Simulation summary

Task: estimate the r2SCAN result for the (0001) surface of HgSn3 (P63/mmc) (5.5 Å film).
Answer: calculated bandgap 0.00 eV

Q: What does PET-OMat-S (machine-learned potential) give for Cs<sub>2</sub>Rb<sub>2</sub>Au<sub>7</sub>Sn<sub>2</sub> (R3m, no. 160)?
A: The volume is 32.4 Å^3/atom.

Task: estimate the AM05 result for Ba1 Hf2 O6 Sr1 (P4/mmm).
Answer: calculated bandgap 3.70 eV

Q: What does rev-vdW-DF2 give for ordered Sn<sub>0.375</sub>Si<sub>0.125</sub>Ge<sub>0.5</sub> (P-43m, no. 215)?
A: The mean density of states in a window of roughly ±0.4 eV centred on E<sub>F</sub> is 0.064 states/eV per atom.

Task: estimate the PBE result for a neutral Pb vacancy defect (site 1 of 2) in Pb<sub>3</sub>Ti<sub>2</sub>SnO<sub>9</sub> (Cmm2, no. 35) (30-atom host supercell).
Answer: average outward breathing displacement of the defect's nearest neighbours 0.216 Å and maximum host-atom displacement 0.592 Å

Q: What does r2SCAN give for the ordered Si<sub>0.5</sub>Ge<sub>0.25</sub>Sn<sub>0.25</sub> (11-20) surface (P3m1, no. 156) (4.0 Å slab, dangling bonds saturated with H)?
A: The valence band maximum below the vacuum level is 5.58 eV.

Task: estimate the PBE+D4 result for a neutral Te-on-Se antisite in Cd3Hg3Se2STe3 (Cm) (36-atom cell, from the pure elements) (remark: doubtful: it includes the strain energy of another functional's geometry).
Answer: defect formation enthalpy ΔH<sub>f</sub> 0.27 eV

Task: estimate the PBEsol result for Pb replacing Li in trilithium phosphate (P-43n, no. 218) (1/12 substitution).
Answer: calculated largest gap near E<sub>F</sub> 3.211 eV and calculated energy separation between the highest filled and lowest empty states 0.918 eV
Measurements on undoped Li3PO4 (Pnma) find an optical gap of 8.37 eV (single crystal, 78 K, optical absorption edge at K = 100 cm-1).

Task: estimate the PBE result for the Ta<sub>6</sub>C<sub>5</sub>Si (100) surface (C2/m, no. 12) (4.9 Å thick layer) (remark: doubtful).
Answer: mean density of states in a window of roughly ±0.2 eV centred on E<sub>F</sub> 0.356 states/eV per atom

Task: estimate the PBEsol result for Ga replacing Cd in ordered Cd<sub>0.5</sub>Hg<sub>0.5</sub>S (R3m, no. 160) (1/7 substitution).
Answer: a-axis length 4.142 Å, lattice parameter c 20.14 Å, average distance from the dopant site to its 4 nearest neighbors 2.322 Å and relative change in volume per atom -0.449 %

Task: estimate the PBEsol result for a (110) surface slab of AgCuNiSn (approximately 9 Å thick, with Sb on the outermost Sn sites).
Answer: mean density of states in a window of roughly ±0.2 eV centred on E<sub>F</sub> 0.432 states/eV per atom

Q: What does vdW-DF2 give for the (101) surface of CuO (P42/mmc) (7.6 Å film)?
A: The mean density of states in a window of roughly ±0.2 eV centred on E<sub>F</sub> is 0.680 states/eV per atom.

Task: estimate the MACE-MPA-0 (machine-learned potential) result for Er replacing Ti in TiSi<sub>2</sub>O<sub>6</sub> (C2, no. 5) (1/4 substitution).
Answer: substitution energy E<sub>sub</sub> 1.20 eV

Q: What does r2SCAN give for the (110) surface of orthorhombic tridymite (SiO2) (C2221) (13.1 Å film)?
A: The EA is 4.41 eV.
When SiO2 (amorphous) is measured, the electron affinity is 0.9 eV (298 K).

Q: What does HSE06 give for a 2D sheet of In<sub>2</sub>Ga<sub>2</sub>TeSe<sub>3</sub> (remark: doubtful)?
A: The EA is 3.70 eV.

Q: What does PBE0@PBE give for the corundum-type indium(III) oxide (0001) surface (R-3c, no. 167) (9.8 Å thick layer)?
A: The calculated bandgap is 3.35 eV.
Measurements on bulk In2O3 (corundum (α), R-3c) find an optical gap of 3.7 eV.